Simulation summary

formula & symmetry & method & volume [A^3/atom] & experimental value \\
\hline
Pd12ZrGe2Si3 & P-6, hexagonal & PET-OMAD-S (machine-learned potential) & 14.5 & - \\
Ag4SO & P-43m, cubic & DFT (PBE) & 22.2 & - \\
RuAl2 & I4/mmm & r2SCAN meta-GGA & 13.7 & - \\
orthorhombic GeS & - & vdW-DF-C09 & 20.4 & volume 20.48 Å³/atom (diffraction) \\
YCuAsP & P4/nmm & PET-OMAD-S (machine-learned potential) & 17.2 & - \\
SnHfO3 & R-3 & rev-vdW-DF2 & 17.2 & - \\
Si2CGe & P3m1, trigonal & DFT (PBEsol) & 15.0 & - \\
Sc2AlGaO6 & R3, rhombohedral & SevenNet-l3i5 (machine-learned potential) & 10.7 & - \\
In3GaSe3S & Pm, monoclinic & PBE+D3(BJ) & 27.3 & - \\
ScAl4GaN6 & Cm & PET-OMAD-S (machine-learned potential) & 9.0 & - \\
TiTaSi4 & Amm2, orthorhombic & MACE-MPA-0 (machine-learned potential) & 14.5 & - \\
Rh3Ir & Pmm2, orthorhombic & PET-OMat-S (machine-learned potential) & 14.2 & - \\
Cd4Zn2SSe5 & P1, triclinic & PET-OMat-S+D3(BJ) (machine-learned potential) & 26.0 & - \\
W2Mo & Fmmm & DFT (PBEsol) & 15.6 & - \\
Na2BaMgPNO8 & P3, trigonal & DFT (PBE) & 12.2 & - \\
AgW & Pm-3m & revPBE & 16.8 & - \\
InGaAs2 & Cm, monoclinic & MACE-MPA-0+D3(BJ) (machine-learned potential) & 25.9 & - \\
Be2Zn3O5 & Imm2, orthorhombic & DFT (PBEsol) & 9.6 & - \\
Ga6As5N & P31m & r2SCAN meta-GGA & 20.4 & - \\
Sn2PbS3 & P-3m1, trigonal & DFT (PBE) & 25.6 & - \\
Ag4Al & R-3m, rhombohedral & DFT (PBEsol) & 16.4 & - \\
RbRu2Ge2 & Fddd & MACE-MPA-0 (machine-learned potential) & 22.5 & - \\
GaAlP2 & R3m, rhombohedral & DFT (PBEsol) & 20.3 & - \\
AlGaO3 & R3c, rhombohedral & r2SCAN meta-GGA & 9.0 & - \\
RbLiO & P63/mmc & MACE-MPA-0 (machine-learned potential) & 15.9 & RbLiO (Pnma): volume 17.11 Å³/atom (diffraction) \\
fcc Th & - & DFT-LDA & 30.0 & volume 32.86 Å³/atom (diffraction) \\
Ti3Co2NiGeSi2 & Pm, monoclinic & DFT (PBE) & 13.3 & - \\
Ba2ZrTaO6 & Fm-3m, cubic & DFT-LDA & 13.8 & - \\
WMoS4 & Pmmn, orthorhombic & PBE+D3(BJ) & 17.3 & - \\
Co2SbAsS2 & P21 & DFT (PBEsol) & 14.9 & - \\
antifluorite K2PtCl6 & - & PET-OMat-S (machine-learned potential) & 27.9 & volume 25.00 Å³/atom (20 K, diffraction) \\
Al4As3P & P-43m & GFN1-xTB (tight binding) & 21.5 & - \\